Computed values

- ordered CdS0.5Se0.5 [P-4m2], (001) in-plane biaxial strain of +3%: GGA-PBEsol lattice constant a 4.341 Å, lattice constant c 5.687 Å, density 5.203 g/cm³, mean distance to the nearest neighbour 2.575 Å, shortest distance from Cd to its first shell of neighbours 2.555 Å, longest distance from Cd to its first shell of neighbours 2.637 Å
- ordered Hf0.5Zr1.5MoN3 [P-3m1]: GGA-PBEsol lattice constant a 3.009 Å, lattice constant c 17.24 Å, density 8.941 g/cm³, mean distance to the nearest neighbour 2.230 Å, shortest distance from Zr to its first shell of neighbours 2.293 Å, longest distance from Zr to its first shell of neighbours 2.311 Å
- Ti3W3Sb2 [R32]: GGA-PBEsol lattice constant a 7.190 Å, lattice constant c 8.798 Å, density 11.87 g/cm³, mean distance to the nearest neighbour 2.606 Å
- trigonal Se [P3221], -4.5% uniaxial strain along [1-100]: PBE+D3(BJ) lattice constant a 3.941 Å, lattice constant c 5.176 Å, density 5.483 g/cm³, mean distance to the nearest neighbour 2.448 Å, shortest distance from Se to its first shell of neighbours 2.448 Å, longest distance from Se to its first shell of neighbours 2.461 Å [experimental value: unstrained Se (gray hexagonal, P3121): a = 4.366, c = 4.954 Å; unstrained Se (hexagonal-rhombohedral, gray, P3121): density 4.8 g/cm³]
- BaLaCo2O6 [P4/mmm], no spin: GGA-PBEsol lattice constant a 3.804 Å, lattice constant c 7.645 Å, density 7.357 g/cm³, mean distance to the nearest neighbour 2.050 Å [experimental value: BaLaCo2O6 (P4/mmm): a = 3.9, c = 7.716 Å (X-ray powder diffraction)]
- ordered In0.75Ga0.25Se0.75S0.25 [P3m1], (0001) in-plane biaxial strain of -2%: PBE+D3(BJ) lattice constant a 3.842 Å, lattice constant c 16.61 Å, density 5.343 g/cm³, mean distance to the nearest neighbour 2.565 Å, shortest distance from S to its first shell of neighbours 2.524 Å, longest distance from S to its first shell of neighbours 2.524 Å
- ordered Sn0.5GeSi1.5N4 [Pm], (001) in-plane biaxial strain of +3.6%: GGA-PBEsol lattice constant a 8.176 Å, lattice constant b 3.158 Å, lattice constant c 7.880 Å, density 4.403 g/cm³, mean distance to the nearest neighbour 1.795 Å, shortest distance from Si to its first shell of neighbours 1.746 Å
- BiSb2Te3 [P3m1]: PBE+D3(BJ) lattice constant a 4.334 Å, lattice constant c 23.59 Å, density 7.231 g/cm³, mean distance to the nearest neighbour 3.049 Å
- EuTe (europium telluride) [Fm-3m]: GGA-PBEsol lattice constant a 6.373 Å, density 7.176 g/cm³, mean distance to the nearest neighbour 3.186 Å [experimental value: a = 6.59 Å (normal pressure), density 6.45 g/cm³ (rock salt)]
- ordered In0.5Ga0.5P0.5Sb0.5 [R3m]: GGA-PBE lattice constant a 4.303 Å, lattice constant c 21.06 Å, density 4.976 g/cm³, mean distance to the nearest neighbour 2.512 Å
- AsAl2BN4 [Cm], pressurized to 4 GPa: GGA-PBEsol lattice constant a 10.81 Å, lattice constant b 2.825 Å, lattice constant c 4.863 Å, density 4.391 g/cm³, mean distance to the nearest neighbour 1.753 Å, shortest distance from Al to its first shell of neighbours 1.846 Å
- monoclinic Nb6C5 [C2/m], (010) in-plane biaxial strain of +4.5%: GGA-PBEsol lattice constant a 5.694 Å, lattice constant b 9.186 Å, lattice constant c 5.680 Å, density 7.329 g/cm³, mean distance to the nearest neighbour 2.146 Å, shortest distance from Nb to its first shell of neighbours 2.125 Å [experimental value: Nb6C5 (C2/m): a = 5.447, b = 9.435, c = 5.447 Å (diffraction, on the paper's own axes)]
- Y2SrTiO6 [R32], at 8 GPa: GGA-PBEsol lattice constant a 5.739 Å, lattice constant c 14.24 Å, density 5.020 g/cm³, mean distance to the nearest neighbour 2.005 Å, shortest distance from Y to its first shell of neighbours 2.108 Å, longest distance from Y to its first shell of neighbours 2.309 Å
- ordered W0.5Mo0.5O2 [Cmmm], uniaxial [010] strain of +0.75%: GGA-PBE lattice constant a 7.013 Å, lattice constant b 7.097 Å, lattice constant c 2.712 Å, density 8.458 g/cm³, mean distance to the nearest neighbour 1.987 Å, shortest distance from W to its first shell of neighbours 1.958 Å
- L12 TaCo3 [Pm-3m], -1.5% biaxial strain in the (111) plane: GGA-PBEsol lattice constant a 3.562 Å, density 13.15 g/cm³, mean distance to the nearest neighbour 2.499 Å, shortest distance from Co to its first shell of neighbours 2.499 Å, longest distance from Co to its first shell of neighbours 2.539 Å, strain normal to the (111) plane 0.841 % [experimental value: unstrained TaCo3 (Pm-3m): a = 3.647 Å (295 K); unstrained TaCo3 (α, Cu3Au type, Pm-3m): density 12.25 g/cm³ (X-ray density, metastable phase, X-ray diffraction)]
- Pt7Si4 [Imm2], (100) in-plane biaxial strain of +1%: GGA-PBEsol lattice constant a 3.669 Å, lattice constant b 12.11 Å, lattice constant c 7.196 Å, density 15.35 g/cm³, mean distance to the nearest neighbour 2.423 Å, shortest distance from Pt to its first shell of neighbours 2.360 Å
- ordered Mg0.625Zn0.375O [R3m], (0001) in-plane biaxial strain of -2.25%: GGA-PBEsol lattice constant a 2.929 Å, lattice constant c 59.27 Å, density 5.040 g/cm³, mean distance to the nearest neighbour 2.087 Å, shortest distance from Mg to its first shell of neighbours 2.073 Å, longest distance from Mg to its first shell of neighbours 2.088 Å
- ordered In0.6Ga0.4P0.6As0.4 [Imm2], (001) in-plane biaxial strain of +0.5%: GGA-PBEsol lattice constant a 4.099 Å, lattice constant b 4.109 Å, lattice constant c 28.90 Å, density 4.957 g/cm³, mean distance to the nearest neighbour 2.480 Å, shortest distance from In to its first shell of neighbours 2.539 Å
- LaSb5O12 [R-3m]: GGA-PBEsol lattice constant a 7.320 Å, lattice constant c 16.50 Å, density 6.115 g/cm³, mean distance to the nearest neighbour 2.030 Å, shortest distance from O to its first shell of neighbours 1.991 Å, longest distance from O to its first shell of neighbours 1.993 Å [experimental value: a = 7.271, c = 16.467 Å (293 K, diffraction)]
- ordered PbZr0.5Ti0.5O3 [P4/mmm], pressurized to 3 GPa: r²SCAN lattice constant a 4.050 Å, lattice constant c 8.019 Å, density 8.199 g/cm³, mean distance to the nearest neighbour 2.138 Å, shortest distance from Pb to its first shell of neighbours 2.775 Å, longest distance from Pb to its first shell of neighbours 2.927 Å
- face-centered cubic lithium: GGA-PBEsol lattice constant a 4.335 Å, density 0.566 g/cm³, mean distance to the nearest neighbour 3.066 Å [experimental value: a = 4.379 Å (β, fcc), density 0.5445 g/cm³ (ccp, 78 K)]
- B20 CoGe [P213], at 5 GPa: GGA-PBE lattice constant a 4.585 Å, density 9.064 g/cm³, mean distance to the nearest neighbour 2.369 Å, shortest distance from Ge to its first shell of neighbours 2.369 Å, longest distance from Ge to its first shell of neighbours 2.844 Å, change in volume -2.902 % [experimental value: CoGe (Ni3Sn4 type, C2/m) at ambient pressure: density 8.24 g/cm³ (pycnometric); CoGe (cubic B20 (FeSi type), P213) at ambient pressure: a = 4.631 Å (powder, earlier published value)]
- GeBiSbS4 [R3m]: rev-vdW-DF2 lattice constant a 3.911 Å, lattice constant c 37.80 Å, density 5.288 g/cm³, mean distance to the nearest neighbour 2.693 Å
- ordered Hf0.5Ti0.5VO4 [P2], (001) in-plane biaxial strain of -1.6%: GGA-PBE lattice constant a 5.343 Å, lattice constant b 5.355 Å, lattice constant c 5.630 Å, density 5.331 g/cm³, mean distance to the nearest neighbour 1.915 Å, shortest distance from V to its first shell of neighbours 1.882 Å
- Ba2TiSnO6 [P4/mmm]: GGA-PBE lattice constant a 5.788 Å, lattice constant c 4.115 Å, density 6.471 g/cm³, mean distance to the nearest neighbour 2.191 Å
- AgLiSb2F12 [R-3m], pressurized to 7.5 GPa: GGA-PBEsol lattice constant a 5.301 Å, lattice constant c 29.45 Å, density 4.075 g/cm³, mean distance to the nearest neighbour 1.901 Å, shortest distance from F to its first shell of neighbours 1.865 Å, longest distance from F to its first shell of neighbours 1.892 Å
- CaGa2 [P63/mmc], +2% biaxial strain in the (0001) plane: r²SCAN lattice constant a 4.533 Å, lattice constant c 7.266 Å, density 4.612 g/cm³, mean distance to the nearest neighbour 2.803 Å, shortest distance from Ga to its first shell of neighbours 2.701 Å, longest distance from Ga to its first shell of neighbours 3.388 Å [experimental value: unstrained CaGa2 (P63/mmc): a = 4.471, c = 7.392 Å (Guinier powder XRD)]
- Co3Pd [C2/m]: GGA-PBEsol lattice constant a 8.797 Å, lattice constant b 5.103 Å, lattice constant c 4.369 Å, density 10.15 g/cm³, mean distance to the nearest neighbour 2.440 Å, β of the conventional cell 109.2 °
- Hf9Re3MnP [P6_3/mmc]: GGA-PBE lattice constant a 8.492 Å, lattice constant c 8.541 Å
- HfZrAs2Br2, sheet: GGA-PBE lattice constant a 3.587 Å, lattice constant b 6.606 Å, mean distance to the nearest neighbour 2.690 Å, height between the outermost atoms 3.558 Å
- 19H-silicon carbide [P3m1]: r²SCAN lattice constant a 3.077 Å, lattice constant c 47.87 Å, density 3.223 g/cm³, mean distance to the nearest neighbour 1.884 Å [experimental value: a = 3.08, c = 47.85 Å (19H); SiC (phase not stated): density 3.17 g/cm³ (293 K)]
- hexagonal tungsten mononitride [P-6m2], (0001) in-plane biaxial strain of +1.5%: GGA-PBEsol lattice constant a 2.890 Å, lattice constant c 2.845 Å, density 15.96 g/cm³, mean distance to the nearest neighbour 2.193 Å, shortest distance from N to its first shell of neighbours 2.193 Å, longest distance from N to its first shell of neighbours 2.193 Å [experimental value: unstrained WN (hexagonal, P-6m2): density 15940 kg/m³, or 15.94 g/cm³; unstrained WN (simple hexagonal, P-6m2): a = 2.893, c = 2.826 Å (298 K)]